orthorhombic MnAl3 (space group Fmmm) was studied in LDA, where its density of states within about 0.4 eV of the Fermi level equals 0.554 states/eV per atom, its spin polarisation near the Fermi level equals -25.24 % and its largest spin moment on one atom equals 1.656 μB. Within r2SCAN, trigonal Ti5Co7 (space group P-3m1) (remark: doubtful) is found to have a density of states within about 0.4 eV of the Fermi level of 1.148 states/eV per atom, a spin polarisation near the Fermi level of -29.32 %, a shear modulus (Hill average) of 45.39 GPa, a Young's modulus (Hill average) of 124.1 GPa, an elastic constant C11 of 239.8 GPa and an elastic constant C12 of 132.7 GPa. hexagonal Ag3ZnIn3 (space group P63/mmc) was studied in PBEsol, where its density of states within about 0.4 eV of the Fermi level equals 0.315 states/eV per atom. cubic Co2FeAl (space group Fm-3m) was studied in optB86b-vdW, where its density of states within about 0.4 eV of the Fermi level equals 0.509 states/eV per atom, its spin polarisation near the Fermi level equals -16.34 % and its largest spin moment on one atom equals 2.678 μB. In the lab, CoFe0.5Al0.5 (Pm-3m) shows an ordered moment of 2.68 μB (film, 10 nm, for Fe, 300 K, XMCD sum rules).